Calculations on MoSTe (R3m) (pressure: 1 GPa) with PBE+D2 yield a cell volume per atom of 20.8 A^3/atom.
Measurements on CuInO2 (R-3m) at ambient pressure find a volume of 13.60 Å³/atom (diffraction). Calculations on copper indium oxide (CuInO<sub>2</sub>) (R3m) (pressure: 1.5 GPa) with CHGNet 0.3.0 (machine-learned potential) yield a cell volume per atom of 13.9 A^3/atom.
Experimentally, unstrained AgF2 (Pbca) has a volume of 13.59 Å³/atom (diffraction). With r2SCAN+D3(BJ), we obtain for alpha-silver difluoride (Pbca) (-2% [100] uniaxial strain) a cell volume per atom of 13.6 A^3/atom.
Calculations on HfCo<sub>2</sub>PdSi<sub>4</sub> (Pm) (under biaxial strain of -1.5% in the (010) plane) with r²SCAN yield a cell volume per atom of 13.5 A^3/atom.
With r²SCAN, we obtain for BaLaFeTiO<sub>6</sub> (F-43m) a cell volume per atom of 12.4 A^3/atom.
Calculations on Ga<sub>2</sub>Al<sub>3</sub>BN<sub>6</sub> (Cm) with SevenNet-0 (machine-learned potential) yield a cell volume per atom of 10.1 A^3/atom.
With CHGNet 0.3.0+D3(BJ) (machine-learned potential), we obtain for Pb<sub>3</sub>Zr<sub>2</sub>TiO<sub>9</sub> (Cm) (+2.25% [001] uniaxial strain) a cell volume per atom of 14.2 A^3/atom.
Calculations on Li<sub>4</sub>Cl<sub>3</sub>Br (P4/mmm) with PET-MAD-S 1.6 (machine-learned potential) yield a cell volume per atom of 18.3 A^3/atom.
With MACE-MPA-0 (machine-learned potential), we obtain for AgNbS3 (R3) (R3 order with 75% unlike pairs) a cell volume per atom of 20.9 A^3/atom.
Calculations on AlTiGeN (P-6m2) (under biaxial strain of -3% in the (0001) plane) with rev-vdW-DF2 yield a cell volume per atom of 15.6 A^3/atom.
With GGA-PBE, we obtain for LiCuTi4S8 (F-43m) (-1% uniaxial strain along [111]) a cell volume per atom of 18.2 A^3/atom.
Calculations on PdIr<sub>3</sub>Ge<sub>2</sub>Si<sub>2</sub> (Pm) with GGA-PBEsol yield a cell volume per atom of 14.9 A^3/atom.
Calculations on Sr<sub>2</sub>TiRuO<sub>6</sub> (I4/m) with MACE-MPA-0 (machine-learned potential) yield a cell volume per atom of 12.5 A^3/atom.
Calculations on Sn<sub>2</sub>GeC (P3m1) with GGA-PBE yield a cell volume per atom of 22.7 A^3/atom.
Calculations on AgAlSeTe (Cc) (-2.4% biaxial strain in the (001) plane) with PET-OMAD-S (machine-learned potential) yield a cell volume per atom of 26.5 A^3/atom.
Calculations on Na<sub>2</sub>PdC<sub>2</sub> (P-3m1) (under biaxial strain of -1.2% in the (0001) plane) with PET-OMat-S (machine-learned potential) yield a cell volume per atom of 18.1 A^3/atom.